Crystal & Symmetry & Case & Functional & Remark & Result & experiment \\
\hline
HfS₂ & - & atomically thin sheet & revPBE & - & ionization potential 6.23 eV & - \\
monoclinic CdPbS₂ & Cm & ε_[001] = -2.25%, uniaxial & PBE & - & longest distance from Pb to its first shell of neighbours 3.015 Å; mean transverse strain 0.779 % & - \\
SiGe & P21/m & -1% biaxial strain in the (001) plane & MACE-MPA-0 (machine-learned potential) & - & volume 21.4 Å³ per atom & - \\
TiPtSi & F-43m & - & HSE06 & - & theoretical smallest direct gap 2.727 eV & - \\
hexagonal In₉Co₂K & P6/mmm & at 0.5 gigapascals & r2SCAN & - & density of states within about 0.4 eV of the Fermi level 0.284 states/eV per atom & - \\
WO3 & P4/nmm & +2% uniaxial strain along [110] & GW (G₀W₀@PBE) & - & theoretical band gap 1.05 eV & WO3 (P21/c): band gap 2.8 eV (n-type) \\
Ba3ZrHf2O9 & P4/mmm & - & LDA & - & theoretical band gap 3.23 eV & - \\
monoclinic Li₄H₃O₃I & P2₁/m & constrained to the Li₄H₃O₃Br lattice & HSE06@PBE & - & theoretical smallest direct gap 5.870 eV & - \\
face-centered cubic Ru & - & - & PBE & - & elastic constant C44 249.1 GPa; Poisson's ratio (Hill average) 0.251; longitudinal speed of sound in a polycrystal 6.811 km/s; transverse speed of sound in a polycrystal 3.927 km/s; elastic Debye temperature 540.0 K & Ru (hcp, P63/mmc): Poisson's ratio 0.25 (298 K, annealed), longitudinal speed of sound 6534 m/s, transverse speed of sound 3740 m/s; Ru (hexagonal, P63/mmc): Debye temperature 600 K (approximate) \\
TiO₂-II & - & ε_[001] = -0.5%, uniaxial & SevenNet-l3i5+D3(BJ) (machine-learned potential) & - & energy relative to the unstrained cell 0.181 meV/atom; uniaxial stress, positive in tension -1.124 GPa & - \\
InAl5N6 & P3m1 & on the lattice of InGa5N6 & B3LYP & - & theoretical band gap 2.87 eV & - \\
beta-Sn & - & - & r2SCAN & - & volume 27.4 Å³ per atom & volume 27.06 Å³/atom (298 K, diffraction) \\
Cd6SSe5 & C2/m & - & PBE & - & density 6.556 g/cm³; mean distance to the nearest neighbour 2.815 Å; lattice constant a 6.990 Å; lattice constant b 12.12 Å; lattice constant c 6.989 Å; β of the conventional cell 109.5 ° & - \\
trigonal GaAl₅P₆ & P31m & - & PBE & without LO-TO splitting & highest zone-center phonon frequency 427 cm⁻¹ & - \\
rhombohedral Ta₂AgLiO₆ & R3 & - & MACE-MPA-0 (machine-learned potential) & - & volume 11.9 Å³ per atom & - \\
orthorhombic ordered Sn₀.₅Ge₀.₅S & Pmc2₁ & - & rVV10 & - & formation energy -0.52 eV per atom & - \\